cubic Ni₄N (Pm-3m), -0.8% equibiaxial strain in (001); PBEsol; net magnetization 0.27 μB/atom
monoclinic GaIn₃Y₄Se₂ (Pm), ε_[010] = +0.8%, uniaxial; HSE06; mean atomic volume 25.0 Å3/atom
triclinic Ga₆N₂P₂BiSb (P1); HSE06; heat of formation -0.12 eV/atom
pseudocubic Si3P4 (P-43m), +1.5% biaxial strain in the (110) plane, other dimensions held; LDA; calculated E_g^dir 0.440 eV
CuGa2AsSeS (C2221); PBEsol; heat of formation -0.44 eV/atom
trigonal Mo₃RuC₂N₂ (P-3m1); PBEsol; bulk modulus K 377 GPa
BaSrSn2S6 (Amm2); PBEsol; frequency of the lowest Γ-point optical mode (negative values denote imaginary frequencies) 33.16 cm⁻¹
tetragonal PbCdLi₂O₄ (I-42m); HSE06; calculated E_g^dir 2.086 eV
tetragonal Pt₃Ir₅ (P4/mmm); r²SCAN+rVV10; DOS near E_F (about ±0.2 eV) 1.198 states/eV per atom
GaB3P3Sb (Cm); PBEsol; frequency of the lowest Γ-point optical mode (negative values denote imaginary frequencies) 87.44 cm⁻¹
ZnCdSSe (Cm), at 1 GPa; LDA; calculated band gap 0.86 eV [measured: Cd0.5Zn0.5S0.5Se0.5 (wurtzite, P63mc): band gap 2.43 eV (film, 300 K, optical transmission)]
1T-VTe2 (P-3m1), +6.75% shear strain between [1-100] and [11-20]; r²SCAN+D3(BJ)+SOC; net magnetization 0.44 μB/atom
rhombohedral Ga₂O₃ (R-3); r²SCAN+D3(BJ)-ATM; mean atomic volume 10.0 Å3/atom [measured: Ga2O3 (C2/m): volume 10.44 Å³/atom (273 K, diffraction)]
A15 Fe (Pm-3n), +2.4% biaxial strain parallel to (001), zero out-of-plane strain; r2SCAN; mean nearest-neighbour distance 2.386 Å; shortest Fe–X distance (X in the first shell) 2.289 Å; maximum first-shell Fe–neighbour separation r_max 2.860 Å
tetragonal Ir₂RuNb (P4/mmm); r2SCAN; DOS near E_F (about ±0.2 eV) 0.632 states/eV per atom; average band velocity magnitude at E_F 5.380 10⁵ m/s; direction-averaged Drude plasma frequency 6.180 eV; Drude ħω_p (ab-plane component) 5.969 eV; Drude plasma energy ħω_p along the c axis 6.581 eV; direction-averaged ρλ 8.004 10⁻¹⁶ Ω m²
orthorhombic TiMnCu₂S₂Se₂ (Fmm2); MS0 (remark: not the ground state); calculated band gap 0.77 eV
rhombohedral CdK₄As₂ (R-3m), at 4 GPa; PBEsol; calculated E_g^dir 1.123 eV
Mg5SSe4 (Immm); r2SCAN; heat of formation -1.50 eV/atom
hexagonal CeSeH (P6₃/mmc); r2SCAN; largest atomic spin magnetic moment 0.915 μ_B
NaCu2VSe4 (P-42m); TM (remark: doubtful); hole effective mass (harmonic mean over directions) 0.686 m0
VNb4 (R-3m); r²SCAN+SOC; DOS near E_F (about ±0.2 eV) 1.535 states/eV per atom
tetragonal Li₂ClI (I-42d), +3% biaxial strain parallel to (001), zero out-of-plane strain; evGW0@PBEsol; calculated band gap 6.69 eV
BeZn2Te3 (P3m1); PET-MAD-S 1.6 (machine-learned potential); heat of formation -0.53 eV/atom
CuBiZrS4 (Imma), at 0.5 GPa; r2SCAN; calculated band gap 0.40 eV
rhombohedral YCaAsS (R3m); rSCAN; calculated E_g^dir 1.415 eV
tetragonal Pb₂GeTe₂F₂ (P-4m2); HSE06; mean atomic volume 26.0 Å3/atom
monoclinic GaHgAg₂F₆ (C2/m); r2SCAN; DOS near E_F (about ±0.2 eV) 0.237 states/eV per atom
monoclinic FeReMn₂B₄ (Pm); BEEF-vdW; DOS near E_F (about ±0.4 eV) 0.558 states/eV per atom; spin polarization near the Fermi level -17.79 %; largest atomic spin magnetic moment 2.164 μ_B; Mn₃FeB₄–Re₃FeB₄ mixing energy (Pm endmembers as reference) -7.354 meV atom⁻¹
RbTlIn2Se2 (P-1); r2SCAN (remark: doubtful: the cell and its end members may not have kept one structure); RbInSe–TlInSe mixing energy (Cmcm endmembers as reference) -16.71 meV atom⁻¹
tetragonal In₂LaO₄I (P4/mmm); PBEsol; mean atomic volume 18.0 Å3/atom
tetragonal ZrYO₂ (P4/mmm); r2SCAN; mean atomic volume 12.8 Å3/atom
AlPOTeSe2 (P1); PBEsol; mean atomic volume 24.8 Å3/atom